Relaxed structures from a DFT study of interstitial Ta in Sb2S3 (Pnma)

They can include metastable forms and reference structures, such as a clean host or a free molecule. Learned potentials proposed many of the starting structures, and made any amorphous part.

A periodic cell (S36Sb24Ta, charge -2, atomic moments summing to 0.5 μB), relaxed in r2SCAN+rVV10 with forces of up to 0.10 eV/Å left:
61
Lattice="0 0 -11.2231 0 -11.4668 0 -11.522 0 0" pbc="T T T"
Sb -7.668 -10.17 -11.141
Sb -9.639 -6.82 -10.296
Sb -5.681 -6.803 -10.322
Sb -1.899 -6.422 -10.286
S -1.953 -1.582 -10.304
S -9.661 -1.488 -10.261
S -5.782 -1.478 -10.268
S -5.709 -9.079 -9.414
S -9.578 -9.056 -9.32
S -1.934 -9.77 -9.204
Sb -3.888 -2.733 -9.128
Sb -0.026 -2.75 -9.106
Sb -7.72 -2.609 -9.019
S -7.615 -6.176 -8.537
S -3.707 -6.201 -8.446
S -0.157 -6.169 -8.424
Ta -1.921 -7.896 -7.926
S -7.699 -0.537 -7.564
S -3.817 -0.712 -7.527
S -0.051 -0.714 -7.536
Sb -7.62 -8.29 -7.168
Sb -11.021 -9.265 -6.81
Sb -4.331 -9.243 -6.758
S -9.607 -3.461 -6.77
S -5.771 -3.469 -6.755
S -1.926 -3.52 -6.658
S -9.592 -7.322 -5.892
S -5.699 -7.273 -5.842
Sb -9.63 -1.158 -5.838
Sb -5.765 -1.181 -5.826
Sb -1.931 -1.231 -5.688
S -1.908 -7.036 -5.592
Sb -7.707 -4.578 -4.965
Sb -3.823 -4.622 -4.967
Sb -0.072 -4.611 -4.974
S -7.693 -10.123 -4.625
S -0.11 -9.963 -4.459
S -3.766 -9.953 -4.402
S -7.691 -2.286 -4.064
S -11.518 -2.273 -3.995
S -3.867 -2.276 -3.994
Sb -1.914 -8.474 -3.466
Sb -9.342 -8.701 -3.405
Sb -6.057 -8.695 -3.361
S -9.567 -5.151 -3.183
S -5.796 -5.145 -3.181
S -1.931 -5.087 -3.161
S -9.512 -10.745 -1.737
S -5.875 -10.738 -1.736
S -1.878 -10.722 -1.735
Sb -9.538 -3.102 -1.706
Sb -5.795 -3.093 -1.716
Sb -1.9 -3.014 -1.696
S -3.826 -7.823 -0.859
S -11.478 -7.814 -0.801
S -7.686 -7.787 -0.69
S -11.467 -4.205 -0.511
S -3.859 -4.194 -0.501
S -7.662 -4.253 -0.412
Sb -11.504 -10.164 -0.106
Sb -3.837 -10.138 -0.083

A periodic cell (S36Sb24Ta, charge +2, atomic moments summing to 0.5 μB), relaxed in r2SCAN+rVV10 with forces of up to 0.10 eV/Å left:
61
Lattice="0 0 -11.2231 0 -11.4668 0 -11.522 0 0" pbc="T T T"
Sb -11.024 -10.586 -11.089
Sb -9.688 -6.928 -10.435
Sb -5.923 -6.85 -10.42
Sb -1.988 -6.184 -10.215
S -9.604 -1.461 -10.155
S -1.874 -1.562 -10.12
S -5.792 -1.518 -10.11
S -9.546 -9.25 -9.483
S -5.699 -9.074 -9.38
S -1.995 -9.42 -9.2
Sb -11.458 -2.602 -8.813
Sb -7.68 -2.556 -8.793
Sb -3.835 -2.601 -8.806
S -7.817 -6.264 -8.687
S -11.489 -6.27 -8.628
S -3.844 -6.111 -8.536
Sb -3.896 -8.337 -7.37
S -11.482 -0.559 -7.344
S -7.685 -0.517 -7.339
S -3.832 -0.545 -7.349
Sb -11.428 -8.387 -7.176
Sb -7.642 -8.326 -7.148
S -9.567 -3.444 -6.556
S -5.765 -3.435 -6.619
S -1.889 -3.443 -6.616
S -5.777 -7.177 -5.957
S -1.839 -7.234 -5.975
S -9.592 -7.203 -5.873
Sb -9.589 -1.183 -5.575
Sb -5.748 -1.185 -5.601
Sb -1.912 -1.195 -5.609
Sb -7.639 -4.568 -4.834
Sb -3.781 -4.562 -4.796
Sb -11.478 -4.55 -4.795
S -11.512 -10.025 -4.585
S -7.699 -9.992 -4.555
S -3.813 -9.986 -4.605
S -3.827 -2.285 -3.866
Sb -1.906 -8.611 -3.759
S -11.496 -2.281 -3.827
S -7.637 -2.315 -3.812
Sb -9.593 -8.877 -3.355
Sb -5.71 -8.827 -3.366
S -9.567 -5.233 -3.082
S -5.715 -5.207 -3.089
S -1.892 -5.163 -3.066
S -5.775 -10.97 -1.944
S -9.393 -10.958 -1.76
S -1.804 -10.752 -1.79
Sb -9.542 -3.214 -1.578
Sb -5.761 -3.197 -1.562
Sb -1.867 -3.139 -1.457
S -3.982 -7.713 -1.17
S -7.59 -7.986 -0.955
S -0.06 -8.252 -0.888
Sb -3.748 -11.432 -0.441
S -11.459 -4.332 -0.281
S -7.647 -4.312 -0.291
Ta -2.328 -8.925 -0.194
S -3.777 -4.27 -0.247
Sb -7.405 -10.286 -0.046

A periodic cell (S36Sb24Ta, charge +4, atomic moments summing to 0.5 μB), relaxed in r2SCAN+rVV10 with forces of up to 0.26 eV/Å left:
61
Lattice="0 0 -11.2231 0 -11.4668 0 -11.522 0 0" pbc="T T T"
Sb -7.577 -10.264 -11.168
Sb -0.096 -10.271 -11.156
Sb -9.568 -6.946 -10.47
Sb -5.735 -6.95 -10.439
Sb -1.906 -6.928 -10.45
S -9.401 -1.576 -10.155
S -5.75 -1.404 -10.217
S -2.016 -1.489 -10.128
S -1.887 -9.256 -9.555
S -5.777 -9.277 -9.539
S -9.592 -9.165 -9.429
Sb -7.461 -2.999 -9.422
Sb -0.54 -3.3 -9.142
Sb -3.904 -2.575 -8.944
S -7.628 -6.264 -8.746
S -3.825 -6.345 -8.743
S -0.018 -6.262 -8.744
Ta -9.736 -1.47 -7.795
S -7.78 -0.368 -7.35
S -0.058 -0.218 -7.426
S -3.921 -0.53 -7.344
Sb -11.481 -8.268 -7.097
Sb -7.661 -8.27 -7.14
Sb -3.803 -8.284 -7.021
S -9.655 -3.457 -6.675
S -1.898 -3.381 -6.552
S -5.847 -3.425 -6.517
S -9.559 -7.107 -5.912
S -5.722 -7.13 -5.889
S -1.893 -7.115 -5.876
Sb -5.792 -1.149 -5.587
Sb -2.066 -1.097 -5.646
Sb -7.699 -4.492 -4.882
Sb -3.891 -4.542 -4.89
Sb -0.067 -4.499 -4.796
S -11.498 -9.897 -4.619
S -7.747 -9.933 -4.624
S -3.845 -9.987 -4.536
Sb -9.651 -0.531 -4.439
S -3.859 -2.198 -3.929
S -7.723 -2.243 -3.726
S -0.009 -2.244 -3.656
Sb -5.76 -8.922 -3.212
Sb -1.964 -8.899 -3.182
Sb -9.604 -8.774 -3.243
S -5.781 -5.127 -3.134
S -1.95 -5.106 -3.085
S -9.638 -5.2 -3.04
S -9.615 -11.059 -2.04
S -5.776 -10.994 -1.789
S -1.882 -10.994 -1.781
Sb -9.648 -3.15 -1.708
Sb -5.67 -3.112 -1.615
Sb -2.02 -3.092 -1.518
S -7.707 -8.062 -1.052
S -3.837 -8.102 -1.122
S -11.481 -8.078 -1.039
S -7.581 -4.319 -0.396
S -3.862 -4.318 -0.305
S -0.075 -4.252 -0.297
Sb -3.826 -10.357 -0.097

A periodic cell (S72Sb48Ta, charge +4, atomic moments summing to 0.5 μB), relaxed in r2SCAN+rVV10:
121
Lattice="0 11.4668 -11.2231 0 -11.4668 -11.2231 -11.522 0 -11.2231" pbc="T T T"
Ta -9.671 -1.437 -30.296
Sb -11.506 -4.526 -27.236
S -7.664 1.531 -27.046
Sb -9.625 -0.64 -26.882
S -7.68 -2.227 -26.22
Sb -9.6 2.642 -25.709
S -9.612 -5.179 -25.517
S -9.61 6.203 -25.482
S -9.61 0.355 -24.524
S -5.714 0.464 -24.242
Sb -9.618 -3.221 -23.887
Sb -5.824 -3.179 -23.927
S -11.498 3.371 -23.541
S -7.696 3.363 -23.545
S -11.495 -8.066 -23.395
S -11.518 -4.343 -22.682
S -7.702 -4.339 -22.689
Sb -3.761 1.107 -22.529
Sb -11.521 -10.319 -22.408
Sb -7.554 1.171 -22.431
Sb -9.584 4.505 -21.692
Sb -5.715 4.5 -21.704
Sb -9.583 -6.926 -21.647
S -9.62 -1.483 -21.373
S -2.089 -1.492 -21.377
S -5.878 -1.449 -21.385
S -9.283 9.852 -21.419
S -5.801 2.177 -20.788
S -1.929 2.239 -20.7
S -9.59 2.252 -20.73
Sb -7.332 8.432 -20.724
S -9.596 -9.185 -20.634
Sb -3.964 -2.607 -20.19
Sb -11.492 -2.613 -20.105
Sb -7.741 -2.616 -20.127
S -3.899 5.142 -19.96
S -11.501 5.152 -19.968
S -7.666 5.156 -19.987
S -7.661 -6.252 -19.904
S -0.026 -0.229 -18.705
S -11.502 -0.561 -18.59
S -7.727 -0.561 -18.598
S -3.933 -0.55 -18.608
S -7.732 11.122 -18.589
Sb -7.662 -8.296 -18.399
Sb -7.691 3.175 -18.365
Sb -0.007 3.19 -18.392
Sb -11.478 3.161 -18.332
Sb -3.863 3.179 -18.312
S -9.604 8.049 -17.967
S -1.879 -3.392 -17.853
S -5.812 -3.466 -17.756
S -5.801 8.048 -17.791
S -9.616 -3.498 -17.748
S -5.698 -7.173 -17.152
S -9.6 -7.172 -17.135
S -1.854 -7.157 -17.106
S -9.582 4.316 -17.134
S -5.798 4.327 -17.121
S -1.972 4.315 -17.14
Sb -9.608 -1.17 -16.884
Sb -5.766 -1.139 -16.877
Sb -1.994 -1.144 -16.89
Sb -5.742 10.286 -16.801
Sb -7.674 -4.601 -16.112
Sb -3.802 -4.558 -16.138
Sb -3.908 6.924 -16.115
Sb -7.69 6.942 -16.043
S -3.786 -10.022 -15.775
S -11.48 1.436 -15.797
S -7.696 1.437 -15.803
S -3.882 1.457 -15.784
S -0.021 1.545 -15.825
S -3.771 -2.257 -15.155
S -3.901 9.216 -15.108
S -7.7 -2.379 -14.985
S -0.033 -2.221 -14.994
S -11.507 -2.369 -14.944
Sb -1.877 -8.926 -14.512
Sb -9.589 2.513 -14.493
Sb -5.798 2.547 -14.517
Sb -5.71 -8.936 -14.449
S -5.636 -5.225 -14.365
Sb -1.967 2.54 -14.44
S -1.84 -5.164 -14.338
S -5.851 6.303 -14.329
S -2.031 6.253 -14.301
Sb -9.62 -3.068 -13.154
S -1.845 -10.978 -13.002
S -9.579 0.496 -12.961
S -5.796 0.509 -13.005
S -1.962 0.476 -13.007
Sb -5.577 -3.188 -12.929
Sb -2.064 8.297 -12.848
Sb -1.869 -3.186 -12.702
S -3.816 -8.091 -12.274
S -3.855 3.419 -12.254
S -7.681 3.443 -12.17
S -7.501 -4.317 -11.668
S -0.11 7.228 -11.597
S -3.754 -4.343 -11.538
S -3.936 7.138 -11.516
Sb -3.904 1.143 -11.296
Sb -7.682 1.17 -11.198
Sb -0.121 1.187 -11.2
Sb -1.935 4.54 -10.468
Sb -1.881 -6.952 -10.439
Sb -5.776 4.529 -10.425
S -5.57 -1.441 -10.213
S -1.855 -1.461 -10.137
S -1.857 2.217 -9.553
S -5.727 2.267 -9.438
Sb -0.547 8.209 -9.271
Sb -3.742 -2.579 -8.903
S -0.027 -6.252 -8.696
S -3.75 5.156 -8.713
S -3.797 -0.547 -7.355
Sb -3.794 3.172 -7.106
S -1.893 -3.46 -6.517
Sb -1.957 -1.139 -5.646
Sb -0.056 -4.62 -4.798

A periodic cell (S36Sb24Ta, charge +4, atomic moments summing to 0.5 μB), relaxed in r2SCAN+rVV10 with forces of up to 0.34 eV/Å left:
61
Lattice="0 0 -11.2231 0 -11.4668 0 -11.522 0 0" pbc="T T T"
Sb -7.706 -10.247 -11.029
Sb -9.58 -6.928 -10.476
S -1.977 -1.559 -10.462
Sb -5.766 -6.909 -10.398
Sb -1.908 -6.551 -10.382
S -5.762 -1.567 -10.205
S -9.616 -1.752 -10.084
S -9.63 -9.193 -9.461
S -5.757 -9.192 -9.437
Sb -3.824 -2.919 -9.366
Sb -11.497 -3.468 -9.204
S -1.896 -9.01 -9.097
Ta -1.889 -11.302 -8.865
Sb -7.633 -2.767 -8.913
S -7.691 -6.258 -8.674
S -3.857 -6.164 -8.65
S -11.486 -6.111 -8.713
S -3.651 -0.371 -7.556
S -0.172 -0.325 -7.478
S -7.631 -0.602 -7.437
Sb -7.673 -8.254 -7.134
Sb -3.842 -8.217 -7.029
Sb -11.454 -8.405 -6.724
S -9.66 -3.449 -6.691
S -5.621 -3.445 -6.614
S -1.891 -3.489 -6.55
S -9.513 -7.121 -5.765
S -5.808 -7.118 -5.829
S -1.878 -7.108 -5.82
Sb -9.43 -1.218 -5.697
Sb -5.86 -1.228 -5.625
Sb -1.866 -1.3 -5.461
Sb -11.447 -4.576 -4.876
Sb -3.82 -4.574 -4.933
Sb -7.646 -4.611 -4.825
S -7.711 -10.064 -4.462
S -3.868 -9.934 -4.543
S -0.013 -9.912 -4.538
S -7.662 -2.147 -4.039
S -11.518 -2.273 -3.844
S -3.778 -2.324 -3.805
Sb -5.792 -8.883 -3.272
Sb -9.553 -8.86 -3.199
Sb -2.003 -8.807 -3.213
S -1.872 -5.241 -3.111
S -5.788 -5.125 -3.113
S -9.505 -5.044 -3.091
Sb -1.886 -3.119 -1.927
S -1.911 -10.935 -1.836
S -9.669 -10.96 -1.712
S -5.738 -10.944 -1.726
Sb -5.829 -3.13 -1.528
Sb -9.446 -3.053 -1.363
S -3.784 -7.953 -0.975
S -7.679 -8.055 -0.944
S -0.073 -7.983 -0.922
S -11.415 -4.334 -0.408
S -3.832 -4.277 -0.377
Sb -3.91 -10.25 -0.164
S -7.619 -4.373 -0.249
Sb -11.492 -10.273 -0.124

A periodic cell (S36Sb24Ta, charge +4, atomic moments summing to 0.6 μB), relaxed in r2SCAN+rVV10 with forces of up to 0.18 eV/Å left:
61
Lattice="0 0 -11.2231 0 -11.4668 0 -11.522 0 0" pbc="T T T"
Sb -9.445 -6.994 -10.696
Sb -1.69 -6.915 -10.371
Sb -5.609 -6.929 -10.276
S -9.647 -1.394 -10.26
S -1.934 -1.482 -10.211
S -5.822 -1.437 -10.14
S -9.481 -9.178 -9.562
S -5.572 -9.245 -9.578
S -1.87 -9.202 -9.53
Sb -11.508 -2.615 -9.07
Sb -7.77 -2.639 -9.109
S -7.479 -6.251 -8.793
S -11.395 -6.241 -8.773
Sb -3.9 -2.53 -8.755
S -3.753 -6.232 -8.642
S -7.805 -0.67 -7.387
S -0.014 -0.635 -7.408
S -3.867 -0.496 -7.369
Sb -11.407 -8.3 -7.254
Sb -7.546 -8.318 -7.198
Sb -3.707 -8.338 -7.187
S -5.773 -3.463 -6.679
S -1.969 -3.461 -6.628
S -9.697 -3.623 -6.462
S -9.447 -7.144 -6.027
S -5.643 -7.261 -5.883
S -1.785 -7.233 -5.95
Sb -9.703 -1.133 -5.717
Sb -5.859 -1.182 -5.624
Sb -2.006 -1.159 -5.607
Sb -3.896 -4.421 -5.134
Sb -7.897 -4.624 -4.91
Sb -11.488 -4.551 -4.849
S -11.337 -10.119 -4.712
S -7.653 -10.104 -4.682
S -3.74 -10.11 -4.669
S -3.894 -2.27 -3.935
S -7.62 -2.378 -3.826
S -0.147 -2.358 -3.77
Sb -5.704 -9.034 -3.477
Sb -1.769 -9.052 -3.442
Sb -9.514 -8.975 -3.36
S -9.62 -5.193 -3.09
S -5.727 -5.246 -2.931
S -2.203 -5.334 -2.834
S -5.701 -11.05 -1.844
S -1.796 -11.054 -1.832
S -9.531 -10.96 -1.811
Ta -4.032 -6 -1.57
Sb -9.621 -3.038 -1.644
Sb -5.904 -2.874 -1.607
Sb -1.861 -2.962 -1.471
S -3.528 -8.25 -1.349
S -7.554 -8.035 -1.074
S -11.44 -8.001 -1.033
S -11.504 -4.198 -0.363
S -7.698 -4.139 -0.367
S -3.873 -4.111 -0.189
Sb -3.824 -10.539 -0.1
Sb -7.644 -10.3 -0.073
Sb -11.459 -10.29 -0.045

A periodic cell (S36Sb24Ta, charge +5), relaxed in r2SCAN+rVV10 with forces of up to 0.20 eV/Å left:
61
Lattice="0 0 -11.2231 0 -11.4668 0 -11.522 0 0" pbc="T T T"
Sb -11.5 -10.248 -11.209
Sb -3.837 -10.231 -11.211
Sb -1.997 -6.924 -10.58
Sb -9.463 -6.921 -10.55
Sb -5.725 -6.797 -10.371
S -9.522 -1.403 -10.062
S -5.774 -1.375 -10.127
S -2.057 -1.408 -10.077
S -9.607 -9.101 -9.421
S -5.719 -9.06 -9.367
S -1.848 -9.093 -9.435
Sb -7.578 -2.614 -8.875
Sb -3.967 -2.627 -8.895
S -7.677 -6.177 -8.699
S -3.771 -6.171 -8.704
Sb -0.007 -2.584 -8.667
S -11.493 -6.103 -8.414
S -0.019 -0.515 -7.398
Sb -7.615 -8.253 -7.262
Sb -3.824 -8.242 -7.273
S -7.684 -0.603 -7.317
S -3.86 -0.628 -7.321
Sb -11.475 -8.411 -7.24
S -9.649 -3.457 -6.803
S -1.901 -3.491 -6.784
S -5.78 -3.534 -6.499
Sb -0.018 -5.206 -6.044
S -5.712 -7.175 -5.92
S -9.602 -7.284 -5.843
S -1.823 -7.266 -5.838
Sb -9.595 -1.216 -5.623
Sb -1.997 -1.232 -5.611
Sb -5.794 -1.194 -5.529
Sb -7.632 -4.59 -4.818
Sb -3.933 -4.599 -4.825
S -11.509 -10.128 -4.569
S -7.653 -10.083 -4.602
S -3.837 -10.087 -4.598
S -7.769 -2.318 -3.882
S -3.784 -2.331 -3.875
S -11.519 -2.395 -3.816
Sb -5.742 -8.923 -3.452
Sb -9.601 -8.962 -3.366
Sb -1.894 -8.978 -3.338
S -5.774 -5.189 -3.09
S -9.547 -5.553 -3.028
S -1.959 -5.509 -3.025
Ta -11.507 -4.439 -2.847
S -9.522 -10.956 -1.703
S -1.935 -10.961 -1.699
S -5.735 -10.84 -1.705
Sb -5.763 -3.096 -1.582
S -11.488 -8.044 -1.059
Sb -2.127 -2.572 -1.119
Sb -9.377 -2.543 -1.098
S -7.68 -7.914 -0.919
S -3.781 -7.923 -0.945
S -11.488 -4.043 -0.463
S -7.659 -4.181 -0.296
S -3.848 -4.199 -0.326
Sb -7.646 -10.236 -0.006

A periodic cell (S72Sb48Ta, charge +5), relaxed in r2SCAN+rVV10:
121
Lattice="0 11.4668 -11.2231 0 -11.4668 -11.2231 -11.522 0 -11.2231" pbc="T T T"
Sb -11.515 3.248 -29.661
Sb -9.628 -1.2 -28.172
S -7.719 1.416 -27.058
S -11.518 1.403 -27.026
S -7.744 -2.321 -26.332
Sb -9.625 2.548 -25.815
S -9.551 -5.534 -25.504
S -9.633 6.284 -25.522
S -9.582 0.574 -24.172
S -5.826 0.601 -24.202
Sb -5.707 -3.103 -24.063
S -11.516 -8.011 -23.529
Sb -9.351 -2.585 -23.496
S -11.517 3.478 -23.451
S -7.716 3.556 -23.388
S -7.603 -4.2 -22.778
S -7.73 7.218 -22.795
Sb -11.517 -10.263 -22.508
Sb -11.519 1.239 -22.454
Sb -3.808 1.228 -22.492
Sb -7.636 1.238 -22.447
Sb -9.459 4.565 -21.756
Sb -9.596 -6.881 -21.74
Sb -5.674 4.636 -21.64
S -1.923 -1.387 -21.485
S -9.615 10.077 -21.481
S -5.689 -1.368 -21.408
S -9.451 -1.422 -21.296
S -9.612 -9.133 -20.757
S -1.898 2.334 -20.76
S -5.73 2.363 -20.683
S -9.621 2.385 -20.627
Sb -3.804 -2.56 -20.273
Sb -7.732 8.907 -20.259
Sb -7.512 -2.539 -20.055
S -11.519 -6.203 -19.971
S -7.743 -6.208 -19.933
S -3.882 -6.188 -19.944
S -7.627 5.273 -19.939
S -3.774 5.258 -19.933
S -11.519 5.388 -19.644
S -0.012 -0.541 -18.671
S -3.77 -0.577 -18.612
S -7.585 -0.518 -18.589
S -7.773 10.898 -18.61
Sb -7.628 3.211 -18.497
Sb -7.715 -8.256 -18.421
Sb -11.512 3.1 -18.44
Sb -3.793 3.212 -18.415
S -1.961 -3.518 -17.978
S -9.636 -3.359 -17.956
S -9.591 7.958 -17.971
S -5.714 -3.483 -17.796
S -5.829 7.993 -17.803
Sb -0.027 -5.073 -17.314
S -5.794 -7.17 -17.159
S -5.715 4.297 -17.151
S -1.925 -7.254 -17.117
S -9.621 -7.161 -17.122
S -9.581 4.202 -17.121
S -1.889 4.308 -17.121
Sb -1.917 -1.204 -16.953
Sb -5.707 -1.182 -16.806
Sb -9.578 -1.112 -16.835
Sb -5.837 10.291 -16.807
Sb -3.921 -4.558 -16.109
Sb -7.64 6.916 -16.125
Sb -7.675 -4.613 -16.014
Sb -3.876 6.856 -16.024
S -3.886 -10.036 -15.795
S -11.518 1.432 -15.817
S -7.624 1.426 -15.801
S -3.796 1.414 -15.836
S -7.726 -2.277 -15.169
S -3.814 9.19 -15.175
S -3.8 -2.326 -15.102
S -0.01 -2.418 -15.028
Sb -5.787 -8.911 -14.626
Sb -1.896 2.546 -14.593
Sb -5.734 2.553 -14.625
Sb -1.927 -8.925 -14.531
Sb -9.588 2.544 -14.545
S -1.98 -5.526 -14.271
S -5.817 -5.193 -14.327
S -5.728 6.283 -14.337
S -1.91 6.286 -14.306
Ta -0.004 -4.461 -14.073
S -1.935 -10.95 -13.014
S -9.574 0.517 -13.02
S -5.687 0.596 -12.981
S -1.924 0.57 -12.949
Sb -9.643 -3.098 -12.799
Sb -5.838 -3.111 -12.825
Sb -1.904 8.37 -12.806
S -3.841 -7.976 -12.258
Sb -2.188 -2.592 -12.279
S -7.667 3.491 -12.262
S -3.796 3.558 -12.167
S -0.001 -4.062 -11.699
S -3.933 -4.21 -11.554
S -3.815 7.222 -11.583
S -0.014 7.233 -11.558
Sb -7.712 1.227 -11.287
Sb -3.876 1.241 -11.225
Sb -1.916 -6.88 -10.522
Sb -2.045 4.564 -10.541
Sb -5.836 4.639 -10.418
S -5.849 -1.376 -10.185
S -2.084 -1.422 -10.08
S -5.775 2.37 -9.453
S -1.887 2.385 -9.414
Sb -0.007 8.948 -9.074
Sb -4.02 -2.536 -8.83
Sb -0.006 -2.728 -8.431
S -3.95 -0.513 -7.367
S -0.006 -0.492 -7.429
Sb -3.881 3.219 -7.282
S -1.897 -3.358 -6.734
Sb -1.96 -1.109 -5.617
Sb -0.012 -4.585 -4.761
S -0.007 -2.239 -3.938

A periodic cell (S36Sb24Ta, charge +3, atomic moments summing to 1.1 μB), relaxed in r2SCAN+rVV10 with forces of up to 0.16 eV/Å left:
61
Lattice="0 0 -11.2231 0 -11.4668 0 -11.522 0 0" pbc="T T T"
Sb -9.58 -6.91 -10.531
Sb -5.768 -6.913 -10.473
Sb -1.927 -6.91 -10.506
S -9.568 -1.493 -10.135
S -5.749 -1.43 -10.087
S -2.009 -1.447 -10.031
S -9.61 -9.15 -9.496
S -1.941 -9.171 -9.489
S -5.767 -9.142 -9.418
Sb -7.614 -2.645 -8.907
Sb -3.942 -2.64 -8.801
S -0.006 -6.263 -8.739
S -7.708 -6.21 -8.749
S -3.83 -6.218 -8.728
Sb -11.501 -2.61 -8.711
S -7.682 -0.616 -7.362
S -11.498 -0.537 -7.388
Sb -0.009 -8.343 -7.271
Sb -7.64 -8.249 -7.273
S -3.814 -0.599 -7.308
Sb -3.852 -8.239 -7.25
S -9.624 -3.466 -6.691
S -1.843 -3.454 -6.614
S -5.758 -3.509 -6.522
S -9.634 -7.225 -5.928
S -5.756 -7.167 -5.938
S -1.865 -7.198 -5.918
Sb -11.472 -4.966 -5.696
Sb -9.546 -1.164 -5.631
Sb -5.713 -1.183 -5.556
Sb -1.926 -1.156 -5.526
Sb -7.547 -4.626 -4.754
Sb -3.808 -4.569 -4.824
S -7.721 -10.068 -4.618
S -3.864 -10.054 -4.591
S -0.039 -10.057 -4.611
S -7.697 -2.329 -3.862
S -3.783 -2.274 -3.915
S -11.485 -2.132 -3.694
Sb -9.629 -8.939 -3.397
Sb -5.795 -8.969 -3.339
Sb -1.948 -8.936 -3.334
S -5.681 -5.181 -3.067
S -9.474 -5.482 -2.953
S -1.906 -5.28 -3.008
Ta -11.365 -4.222 -2.769
S -5.788 -10.969 -1.784
S -1.946 -10.951 -1.763
S -9.614 -10.943 -1.764
Sb -5.702 -3.121 -1.481
Sb -9.099 -2.438 -1.304
S -7.685 -8.025 -1.008
S -3.871 -8.014 -1.041
S -0.013 -8.034 -1.04
Sb -2.137 -2.774 -1.022
S -7.593 -4.216 -0.311
S -0.187 -4.183 -0.342
S -3.885 -4.309 -0.186
Sb -3.868 -10.267 -0.061
Sb -7.707 -10.293 -0.047
Sb -0.046 -10.261 -0.007

A periodic cell (S36Sb24Ta, charge +4, atomic moments summing to 0.6 μB), relaxed in r2SCAN+rVV10:
61
Lattice="0 0 -11.2231 0 -11.4668 0 -11.522 0 0" pbc="T T T"
Sb -3.856 -10.182 -11.11
Sb -5.692 -6.802 -10.406
Sb -1.989 -6.799 -10.42
S -5.809 -1.459 -10.261
S -1.874 -1.443 -10.259
S -9.605 -1.426 -10.132
Sb -9.591 -6.806 -9.685
S -5.806 -9.075 -9.479
S -1.869 -9.072 -9.488
S -9.593 -9.153 -9.177
Sb -3.833 -2.535 -9.109
Sb -7.583 -2.557 -8.84
Sb -0.086 -2.549 -8.839
S -3.826 -6.198 -8.635
S -7.611 -6.171 -8.385
S -0.045 -6.164 -8.388
S -3.824 -0.566 -7.464
S -11.518 -0.524 -7.387
S -7.654 -0.524 -7.388
Sb -3.818 -8.292 -7.175
Sb -7.612 -8.416 -7.068
Sb -0.034 -8.404 -7.069
S -1.948 -3.452 -6.668
S -9.579 -3.43 -6.676
S -5.696 -3.449 -6.676
S -5.679 -7.215 -5.851
S -9.58 -7.344 -5.85
S -1.962 -7.204 -5.849
Sb -5.766 -1.138 -5.746
Sb -1.874 -1.132 -5.735
Sb -9.569 -1.241 -5.51
Sb -7.532 -4.544 -5.113
Sb -0.089 -4.539 -5.128
Sb -3.798 -4.691 -4.771
S -7.648 -10.079 -4.585
S -0.111 -10.071 -4.591
S -3.866 -10.075 -4.498
S -7.654 -2.352 -3.967
S -11.508 -2.348 -3.976
S -3.817 -2.415 -3.669
Sb -9.633 -8.923 -3.494
Sb -5.764 -8.886 -3.359
Sb -1.973 -8.871 -3.355
S -9.572 -5.307 -3.353
S -5.768 -5.302 -3.174
S -1.841 -5.284 -3.174
S -9.604 -10.885 -1.812
Sb -5.673 -3.228 -1.809
Sb -1.905 -3.212 -1.788
S -5.793 -10.825 -1.685
S -1.893 -10.812 -1.686
Ta -9.585 -6.211 -1.277
Sb -9.571 -2.787 -1.136
S -11.466 -7.783 -1.016
S -7.714 -7.793 -1.013
S -3.84 -7.872 -0.879
S -11.254 -4.451 -0.409
S -7.91 -4.468 -0.397
S -3.788 -4.227 -0.429
Sb -11.507 -10.183 -0.081
Sb -7.724 -10.189 -0.099

A periodic cell (S36Sb24Ta, charge +5), relaxed in HSE06 with forces of up to 0.29 eV/Å left:
61
Lattice="0 0 -11.2231 0 -11.4668 0 -11.522 0 0" pbc="T T T"
Sb -9.617 -7.051 -10.605
Sb -5.75 -7.054 -10.417
Sb -1.974 -7.03 -10.397
S -5.518 -1.242 -10.094
S -2.182 -1.215 -10.093
S -9.575 -1.522 -10.034
S -9.625 -9.352 -9.647
S -1.996 -9.411 -9.462
S -5.698 -9.413 -9.424
Sb -3.826 -2.891 -9.352
Ta -3.843 -10.987 -9.236
S -7.665 -6.443 -8.831
S -0.045 -6.431 -8.826
S -3.841 -6.353 -8.724
Sb -7.711 -2.484 -8.653
Sb -11.41 -2.504 -8.621
S -7.614 -0.446 -7.277
S -0.014 -0.443 -7.276
S -3.833 -0.417 -7.176
Sb -11.49 -8.317 -7.128
Sb -7.696 -8.326 -7.126
Sb -3.822 -8.259 -6.966
S -9.583 -3.284 -6.844
S -5.725 -3.367 -6.498
S -1.885 -3.36 -6.507
S -9.594 -7.145 -5.999
S -5.816 -7.132 -5.928
S -1.828 -7.135 -5.906
Sb -9.563 -1.021 -5.719
Sb -5.851 -1.22 -5.323
Sb -1.751 -1.215 -5.334
Sb -3.791 -4.465 -4.994
Sb -11.509 -4.597 -4.719
Sb -7.586 -4.598 -4.733
S -11.477 -9.992 -4.604
S -7.778 -9.993 -4.618
S -3.875 -9.829 -4.648
S -11.444 -2.285 -3.831
S -7.693 -2.296 -3.836
S -3.81 -2.314 -3.814
Sb -5.842 -8.807 -3.42
Sb -1.893 -8.816 -3.403
Sb -9.625 -8.898 -3.331
S -5.73 -5.197 -3.117
S -1.868 -5.185 -3.109
S -9.562 -5.143 -3.045
S -5.822 -11.016 -2.112
S -1.901 -11.024 -2.106
S -9.611 -10.986 -1.833
Sb -5.817 -3.198 -1.652
Sb -1.766 -3.191 -1.646
Sb -9.55 -3.228 -1.375
S -3.867 -8.058 -1.297
S -7.636 -8.139 -0.988
S -0.062 -8.146 -1.015
Sb -3.864 -10.388 -0.816
S -3.793 -4.257 -0.338
S -11.515 -4.283 -0.243
S -7.579 -4.289 -0.243
Sb -11.459 -10.384 -0.101
Sb -7.801 -10.395 -0.102
